Calculated properties

| Formula | Symmetry | System | expt. | Theory | Remark | Result |
|---|---|---|---|---|---|---|
| CO₂ | P6₃/mmc, no. 194 | - | - | GGA-PBE | - | electron effective mass 0.76 electron masses |
| HfS₂ | - | 2D slab | - | LDA | - | ionization energy 6.40 eV |
| AgCuAu | I4mm, no. 107 | - | - | PW91 | doubtful | mean Fermi velocity 10.54 10⁵ m/s |
| high-temperature hexagonal CsCuCl3 | P63/mmc | at 1.5 GPa | CsCuCl3 (P6122) at ambient pressure: volume 26.94 Å³/atom (diffraction) | GGA-PBE | - | volume 26.0 Å³ per atom |
| MnZnCr₄O₈ | I4̄m2, no. 119 | - | - | PBE+U | - | theoretical gap between filled and empty bands at the mesh's k-points, which can be wider than the band gap (0 if under 0.1 eV) 2.82 eV |
| GaY₃N₄ | Pm, no. 6 | - | - | GGA-PBEsol | - | volume 15.6 Å³ per atom |
| wurtzite ZnSe | P6₃mc, no. 186 | - | ZnSe (F-43m): bulk modulus 64 GPa | PBE+D3(BJ) | - | bulk modulus 64 GPa |
| NaOH | Pbcm, no. 57 | -0.75% equibiaxial strain in (010) | - | GGA-PBE | - | theoretical band gap 3.54 eV |
| PtHgO₂ | P2₁/c, no. 14 | -2% axial strain in the [010] direction | - | GGA-PBEsol | - | energy relative to the unstrained cell 0.720 meV/atom; uniaxial stress, positive in tension -0.723 GPa |
| WMoCo₂Al₄ | Pmm2, no. 25 | -0.5% equibiaxial strain in (001) | - | PET-OMat-S (machine-learned potential) | not the ground state | volume 13.8 Å³ per atom |
| rock-salt LaAs | - | -3.6% equibiaxial strain in (001) | unstrained LaAs (Fm-3m): volume 28.72 Å³/atom (diffraction) | r²SCAN | - | volume 28.0 Å³ per atom |
| KNiP3O9 | R3 | -0.75% biaxial strain in the (11-20) plane | - | GGA-PBE | - | largest spin moment on one atom 1.652 μB; energy relative to the unstrained cell 0.681 meV/atom; mean in-plane stress, positive in tension -0.641 GPa |
| MgSn₃O₄ | P4mm, no. 99 | pressure: 0.5 GPa | - | HSE06@PBE | - | theoretical smallest direct gap 2.429 eV |
| Au₃Bi₂ | P3̄m1, no. 164 | - | - | PW91 | - | theoretical band gap 0.00 eV |
| AlPO4 | Pnma | - | AlPO4 (P3221): volume 12.88 Å³/atom (298 K, diffraction) | GGA-PBEsol | - | volume 9.9 Å³ per atom |
| NbZr2CN2 | P3m1 | at 6 GPa | - | GGA-PBE | - | volume 11.6 Å³ per atom |